With r2SCAN+rVV10, we obtain for Na$_{2}$MgTi(PO$_{4}$)$_{2}$(SO$_{4}$) (space group Cc, No. 9) an average volume per atom of 12.2 Å³ per atom.
With r²SCAN, we obtain for Sc$_{4}$CoSb$_{4}$ (scandium cobalt antimonide) (space group P$\bar{4}$3m, No. 215) an average volume per atom of 23.7 Å³ per atom.
Calculations on Mo$_{9}$O$_{23}$F$_{8}$ (space group P1, No. 1) with r2SCAN+U+rVV10 yield an average volume per atom of 14.3 Å³ per atom.
With r2SCAN+rVV10, we obtain for rock-salt MgO an average volume per atom of 9.2 Å³ per atom. In the lab, it shows a volume of 9.33 Å³/atom (diffraction).
Calculations on La2TaRu3 (space group R-3m) with r2SCAN+rVV10 yield an average volume per atom of 19.8 Å³ per atom.
Calculations on α-Cs$_{2}$MoO$_{4}$ (space group Pnma, No. 62) with r²SCAN yield an average volume per atom of 23.2 Å³ per atom. Experimentally, it has a volume of 23.15 Å³/atom (diffraction).
Calculations on Na$_{2}$Hf$_{6}$Ga$_{3}$N$_{4}$ (sodium hafnium gallium nitride) (space group P3m1, No. 156) with r2SCAN+rVV10 yield an average volume per atom of 16.0 Å³ per atom.
Calculations on Pb$_{8}$Zr$_{6}$TaMoO$_{24}$ (space group R3, No. 146) with r²SCAN yield an average volume per atom of 14.2 Å³ per atom.
With r²SCAN, we obtain for face-centered cubic Hf an average volume per atom of 22.4 Å³ per atom. Measurements on Hf (P63/mmc) find a volume of 22.38 Å³/atom (diffraction).
With r²SCAN, we obtain for TiWAs$_{4}$ (titanium tungsten arsenide) (space group C2/m, No. 12) an average volume per atom of 17.2 Å³ per atom.
With r2SCAN+rVV10, we obtain for Sr2MgN2 (space group I4/mmm) an average volume per atom of 19.9 Å³ per atom.
Calculations on perovskite GdNiO$_{3}$ (space group Pnma, No. 62) with r2SCAN+U yield an average volume per atom of 10.8 Å³ per atom.
Calculations on MoTcGe$_{2}$Si$_{2}$ (space group P2$_{1}$/c, No. 14) with r²SCAN yield an average volume per atom of 14.6 Å³ per atom.
Calculations on LiMoAsO$_{6}$ (space group P4$_{2}$nm, No. 102) with r2SCAN+rVV10 yield an average volume per atom of 9.9 Å³ per atom. Experiment gives LiMoAsO6 (Pna21) a volume of 11.39 Å³/atom (diffraction).
Calculations on NaMn$_{2}$FeO$_{6}$ (sodium manganese iron oxide) (space group Pnma, No. 62) with PBE0 yield an average volume per atom of 10.0 Å³ per atom.
With r2SCAN+rVV10, we obtain for Cs$_{2}$MgTiO$_{4}$ (cesium magnesium titanium oxide) (space group Pca2$_{1}$, No. 29) an average volume per atom of 18.6 Å³ per atom.
Calculations on Pb12O17 (space group P-1) with r²SCAN yield an average volume per atom of 16.3 Å³ per atom.
Calculations on Ag$_{2}$Hg$_{4}$Cd$_{2}$In$_{2}$TeS$_{9}$ (space group C2, No. 5) with r2SCAN+rVV10 yield an average volume per atom of 25.7 Å³ per atom.
With r²SCAN, we obtain for Sr2Ga2O5 (space group P21/c) an average volume per atom of 15.2 Å³ per atom.
Calculations on GaTi$_{36}$O$_{18}$ (gallium titanium oxide) (space group P3m1, No. 156) with r²SCAN yield an average volume per atom of 12.3 Å³ per atom.
Calculations on Ta6Au7C4 (space group R-3m) with r²SCAN yield an average volume per atom of 14.9 Å³ per atom.
Calculations on Y$_{4}$SiTe$_{3}$ (space group P2/c, No. 13) with r²SCAN yield an average volume per atom of 28.6 Å³ per atom.
With r²SCAN, we obtain for Ta$_{5}$Ni$_{21}$Pt$_{5}$Te$_{10}$ (tantalum nickel platinum telluride) (space group I$\bar{4}$, No. 82) an average volume per atom of 17.4 Å³ per atom.
With r²SCAN, we obtain for AlTa2O6 (space group P42/mnm) an average volume per atom of 10.7 Å³ per atom.